First-principles data

We ran DFT-r2SCAN on Ba3Ho2O5Cl2 (I4/mmm) and found that its average volume per atom is 20.1 Å3/atom. We ran DFT-r2SCAN on Li₃₂Ta₃₁WO₆₄ (No. 8) and found that its average volume per atom is 9.5 Å3/atom. When K4U3O10 (I4/mmm) is calculated with DFT-r2SCAN, the average volume per atom is 16.6 Å3/atom. We ran DFT-r2SCAN on NiAs-type PtPb and found that its average volume per atom is 22.3 Å3/atom. In the lab, it shows a volume of 21.49 Å³/atom (diffraction). When ZnNi₂S₄ (No. 227) is calculated with DFT-r2SCAN, the average volume per atom is 16.5 Å3/atom. When Al₂SeS₂ (No. 109) is calculated with DFT-r2SCAN, the average volume per atom is 24.6 Å3/atom. We ran DFT-r2SCAN on Mo16Ni31Os (Fmm2) and found that its average volume per atom is 12.1 Å3/atom. We ran r2SCAN+U on CaTiMo(AsO₄)₃ (No. 161) and found that its average volume per atom is 14.6 Å3/atom. We ran DFT-r2SCAN on Mn₇Ru₃ (No. 4) and found that its average volume per atom is 14.4 Å3/atom. When Ca₄AgIn₁₂ (No. 229) is calculated with DFT-r2SCAN, the average volume per atom is 25.7 Å3/atom. When Ag₈GaAs₇Se₁₆ (No. 2) is calculated with r2SCANh, the average volume per atom is 22.6 Å3/atom. We ran r2SCAN+rVV10 on Cu₃InBi₂ (No. 63) and found that its average volume per atom is 20.0 Å3/atom. We ran DFT-r2SCAN on NbMnCo₄ (No. 216) and found that its average volume per atom is 12.4 Å3/atom. We ran DFT-r2SCAN on CaNi₆Si₄ (No. 187) and found that its average volume per atom is 12.5 Å3/atom. When FeSb₃O₇ (No. 20) is calculated with r2SCAN+rVV10, the average volume per atom is 12.6 Å3/atom. When Nd₃HoZr₄O₁₄ (No. 166) is calculated with DFT-r2SCAN, the average volume per atom is 13.7 Å3/atom. When Sr3Ag2In3 (Cmcm) is calculated with DFT-r2SCAN, the average volume per atom is 29.6 Å3/atom. When TiTc₂Sb (No. 225) is calculated with DFT-PBEsol, the average volume per atom is 15.4 Å3/atom. We ran DFT-r2SCAN on Sc₁₂Ni₅Pb (No. 71) and found that its average volume per atom is 19.8 Å3/atom. When Ti₈Si (No. 139) is calculated with DFT-r2SCAN, the average volume per atom is 16.5 Å3/atom. We ran DFT-r2SCAN on Mg2Pd2Si (C2/c) and found that its average volume per atom is 16.7 Å3/atom. We ran DFT-r2SCAN on Ba₂Lu₂O₅ (No. 46) and found that its average volume per atom is 17.8 Å3/atom. We ran DFT-r2SCAN on BaAl₂Ge₂ (No. 164) and found that its average volume per atom is 24.8 Å3/atom. Measurements on BaAl2Ge2 (I4/mmm) find a volume of 23.56 Å³/atom (diffraction). When LiIr₄Al₃ (No. 139) is calculated with DFT-r2SCAN, the average volume per atom is 13.0 Å3/atom.